First-principles data

Crystal	Symmetry	System	Functional	Remark	Result	observed
tetragonal hafnium oxide	-	under biaxial strain of -1.2% in the (100) plane	DFT-r2SCAN	without LO-TO splitting	top zone-centre optical mode 683 cm-1	unstrained HfO2 (P21/c): highest zone-centre phonon = 773 cm⁻¹ (Raman scattering)
tetragonal SnAg2MgSe4	#121	under biaxial strain of -0.5% in the (100) plane	rMS-RPBEl	-	strain energy 0.195 meV/atom; direction-averaged in-plane stress σ_ip (positive for tension) -0.210 GPa	-
cubic NbSc3O	#221	-	DFT-r2SCAN	-	theoretical electronic band gap 0.00 eV	-
trigonal ordered Na0.5Rb0.5Te0.5Se0.5	#156	-	N12-SX	-	theoretical smallest direct gap 1.811 eV; hole effective mass (harmonic mean over directions) 1.070 m₀	-
monoclinic Cu3InY2O6	#12	external pressure of 8 GPa	DFT-r2SCAN	-	first-shell O bond distance (max.) 1.791 Å; dilatation ΔV/V -5.551 %	-
monoclinic HgCu2SiSeS3	#8	-	DFT-r2SCAN	-	atomic volume 20.0 Å3/atom	-
trigonal Ga2Ni2ScLa	#164	-	DFT (LDA)	-	atomic volume 17.3 Å3/atom	-
Cu2ZnIn2Se5	Cm	-	MACE-MPA-0 (machine-learned potential)	without LO-TO splitting	top zone-centre optical mode 218 cm-1	-
rhombohedral In2Al2As3Bi	#160	-	PET-MAD-S 1.6 (machine-learned potential)	-	lowest q = 0 optical phonon frequency ν_opt (minus sign if imaginary) 28.55 cm-1	-
monoclinic strontium metatantalate (SrTa2O6)	#12	-	DFT-r2SCAN	-	relative energy vs. the P4/mmm polymorph 30.97 meV/atom	-
triclinic Al2CoTi2	#2	-	DFT-PBEsol	doubtful: it relaxed to a cell whose proportions differ from the given one's by over 8%	DOS within ~0.4 eV of E_F 0.939 states/eV per atom	-
orthorhombic SnIn3Ag8	#44	-	SevenNet-0 (machine-learned potential)	-	v_t (polycrystal) 1.082 km/s; Debye temperature derived from elastic moduli 135.2 K	-
cubic Cu4NiZr	#216	at the lattice parameters of ZrAuCu4	DFT (LDA)	-	DOS within ~0.2 eV of E_F 0.472 states/eV per atom	-
Al4TeSeS2	R3m	at 4 GPa	DD-r2SCANH	-	theoretical electronic band gap 1.18 eV	-
monoclinic ordered Cd0.5Hg0.5S	#5	-	HSE12	-	theoretical electronic band gap 1.95 eV	-
trigonal ordered In0.5Al0.5P0.25As0.75	#156	under biaxial strain of +1.2% in the (10-10) plane	DFT-HSE06	-	c-axis length 13.71 Å; density 4.422 g/cm³; mean nearest-neighbour distance 2.484 Å; distance from aluminum to the closest atom in its first coordination shell 2.390 Å; first-shell Al bond distance (max.) 2.518 Å; out-of-plane strain normal to (10-10) -0.786 %	-
rhombohedral Au2GaSb	#166	-	PET-OMAD-S (machine-learned potential)	doubtful: it relaxed to a cell whose proportions differ from the given one's by over 8%	C44 37.25 GPa; isotropic Poisson ratio (VRH) 0.398; longitudinal wave velocity of the polycrystalline aggregate 3.289 km/s; v_t (polycrystal) 1.353 km/s; Debye temperature derived from elastic moduli 167.9 K	-
rhombohedral cesium hexafluoroiodate(V) (CsIF6)	#148	-	vdW-DF3-opt2	-	atomic volume 18.4 Å3/atom	-
Ga5Sn	Cmmm	-	DFT-r2SCAN	without LO-TO splitting	top zone-centre optical mode 141 cm-1	-
Mg2ZrS3O	Cm	-	DFT-r2SCAN	-	theoretical smallest direct gap 2.666 eV	-
monoclinic InHg2CuS4	#8	-	MACE-MPA-0 (machine-learned potential)	-	bulk modulus 50 GPa	-
rhombohedral TiZr2S3Se3	#146	-	rVV10	-	lowest q = 0 optical phonon frequency ν_opt (minus sign if imaginary) 61.70 cm-1	-
gamma-tellurium dioxide	#19	ε_[100] = -1.2%, uniaxial	DFT-PBEsol	without LO-TO splitting	top zone-centre optical mode 776 cm-1	unstrained TeO2 (alpha-TeO2 tetragonal, P41212): highest zone-centre phonon = 784 cm⁻¹ (single crystal, polarized Raman)
BaMg2InGa	Fmm2	-	MS0	-	DOS within ~0.4 eV of E_F 0.533 states/eV per atom	-
monoclinic ordered SnS0.4Te0.6	#8	under biaxial strain of -1% in the (001) plane	SevenNet-0 (machine-learned potential)	doubtful: it relaxed to a cell whose proportions differ from the given one's by over 8%	atomic volume 30.1 Å3/atom	-
trigonal Pd2YBaP2	#164	-	DFT-PBEsol	without LO-TO splitting	top zone-centre optical mode 309 cm-1	-
rhombohedral Zn5Mg2STe6	#160	-	HLE16	-	hole effective mass (harmonic mean over directions) 0.551 m₀	-
orthorhombic CoAsTe	#31	-	r2SCAN+rVV10	doubtful: it includes the strain energy of another functional's geometry	formation enthalpy -0.25 eV/atom	-
trigonal Sn3TiC4	#156	-	DFT-PBEsol	-	atomic volume 15.2 Å3/atom	-
Cu2CaGeTe4	I-42m	-0.8% biaxial strain in the (100) plane	HSE03	-	theoretical electronic band gap 1.22 eV	-
orthorhombic ordered MnSb0.2As0.8	#71	-	DFT-HSE06	-	theoretical electronic band gap 0.00 eV	-
rhombohedral ordered In0.6Al0.4P0.2Sb0.8	#160	under biaxial strain of +2% in the (0001) plane	PET-OMat-S (machine-learned potential)	-	strain energy 7.093 meV/atom; direction-averaged in-plane stress σ_ip (positive for tension) 1.742 GPa	-